Simulation summary

PET-OMat-S (machine-learned potential) gives cubic FeRuTiGe in F-43m (uniaxial strain ε = +3% along [001]) (remark: without LO-TO splitting) a highest phonon wavenumber at q = 0 (without LO–TO splitting) of 263 cm⁻¹.
HSE06 gives tetragonal ZrSc2CdO in P4/mmm (in the MgSc2ZrO lattice) (remark: without LO-TO splitting) a highest phonon wavenumber at q = 0 (without LO–TO splitting) of 456 cm⁻¹.
MACE-MPA-0 (machine-learned potential) predicts that cubic Co4Ag3Si4 in I-43m (remark: without LO-TO splitting) has a highest phonon wavenumber at q = 0 (without LO–TO splitting) of 428 cm⁻¹.
r2SCAN gives rhombohedral B5N2P2As in R3m (remark: without LO-TO splitting) a highest phonon wavenumber at q = 0 (without LO–TO splitting) of 1111 cm⁻¹.
r2SCAN predicts that Ti4Ru in I4/m (on the lattice of Zr4Ru) (remark: without LO-TO splitting) has a highest phonon wavenumber at q = 0 (without LO–TO splitting) of 204 cm⁻¹.
PBEsol gives cubic AuMg2As in Fm-3m (remark: without LO-TO splitting) a highest phonon wavenumber at q = 0 (without LO–TO splitting) of 225 cm⁻¹.
PBEsol predicts that orthorhombic BaS3 (barium trisulfide) in Aea2 (uniaxial strain ε = -2.4% along [010]) (remark: without LO-TO splitting) has a highest phonon wavenumber at q = 0 (without LO–TO splitting) of 470 cm⁻¹.
r2SCAN predicts that cubic NbN (niobium mononitride) in Pm-3m (in the NbO lattice) (remark: without LO-TO splitting) has a highest phonon wavenumber at q = 0 (without LO–TO splitting) of 535 cm⁻¹.
PBEsol predicts that β-beryllia (uniaxial strain ε = +2% along [110]) (remark: without LO-TO splitting) has a highest phonon wavenumber at q = 0 (without LO–TO splitting) of 964 cm⁻¹. When unstrained BeO (bromellite, P63mc) is measured, the highest zone-centre phonon is 1097 cm⁻¹ (Raman).
LDA gives hcp gold (remark: without LO-TO splitting) a highest phonon wavenumber at q = 0 (without LO–TO splitting) of 179 cm⁻¹.
PBEsol predicts that ZnPd5As in P4/mmm (remark: without LO-TO splitting) has a highest phonon wavenumber at q = 0 (without LO–TO splitting) of 250 cm⁻¹.
r2SCAN gives orthorhombic GaRuMg in Pmmm (ε_biax = +2.4% in the (100) plane, all other strains zero) (remark: without LO-TO splitting) a highest phonon wavenumber at q = 0 (without LO–TO splitting) of 286 cm⁻¹.
LDA predicts that galena (PbS) in Fm-3m (-1% biaxial strain in the (111) plane) (remark: without LO-TO splitting) has a highest phonon wavenumber at q = 0 (without LO–TO splitting) of 89 cm⁻¹. In experiments on unstrained PbS (Fm-3m), the highest zone-centre phonon is 65 cm⁻¹ (at 300 K).
PBEsol predicts that orthorhombic Sn2CN4 in Aea2 (uniaxial strain ε = -1.2% along [001]) (remark: without LO-TO splitting) has a highest phonon wavenumber at q = 0 (without LO–TO splitting) of 2156 cm⁻¹.
r2SCAN+rVV10 gives monoclinic ordered Hf0.5Ti0.5S2 in C2/c (remark: without LO-TO splitting) a highest phonon wavenumber at q = 0 (without LO–TO splitting) of 347 cm⁻¹.
r2SCAN+D3(BJ) gives CaAl2O4 in P21/m (remark: without LO-TO splitting) a highest phonon wavenumber at q = 0 (without LO–TO splitting) of 768 cm⁻¹.
optB88-vdW predicts that NiAs-type IrSn in P63/mmc (remark: without LO-TO splitting) has a highest phonon wavenumber at q = 0 (without LO–TO splitting) of 165 cm⁻¹.
r2SCAN predicts that CsAuZnSe2 in Cmme (+1.12% shear strain between [001] and [100]) (remark: without LO-TO splitting) has a highest phonon wavenumber at q = 0 (without LO–TO splitting) of 227 cm⁻¹.
MACE-MPA-0 (machine-learned potential) gives cubic Cu4PtNb in F-43m (-1.6% equibiaxial strain in (110)) (remark: without LO-TO splitting) a highest phonon wavenumber at q = 0 (without LO–TO splitting) of 340 cm⁻¹.
r2SCAN predicts that rhombohedral YInSc5N7 in R3m (remark: without LO-TO splitting) has a highest phonon wavenumber at q = 0 (without LO–TO splitting) of 646 cm⁻¹.
r2SCAN predicts that rhombohedral ordered AlAs0.8Sb0.2 in R3m (in the Ga5As4Sb lattice) (remark: without LO-TO splitting) has a highest phonon wavenumber at q = 0 (without LO–TO splitting) of 390 cm⁻¹.
PET-MAD-S 1.6 (machine-learned potential) predicts that hexagonal TiZr2HfN4 in P-6m2 (remark: without LO-TO splitting) has a highest phonon wavenumber at q = 0 (without LO–TO splitting) of 659 cm⁻¹.
PBEsol gives trigonal BiTlMgCl6 in P312 (ε_biax = +2.4% in the (11-20) plane, all other strains zero) (remark: without LO-TO splitting) a highest phonon wavenumber at q = 0 (without LO–TO splitting) of 261 cm⁻¹.
rVV10 predicts that MnS2 in R-3m (+2.4% biaxial strain in the (0001) plane) (remark: without LO-TO splitting) has a highest phonon wavenumber at q = 0 (without LO–TO splitting) of 324 cm⁻¹. Experimentally, unstrained MnS2 (pyrite, Pa-3) has a highest zone-centre phonon of 480 cm⁻¹ (powder, Raman scattering in diamond anvil cell).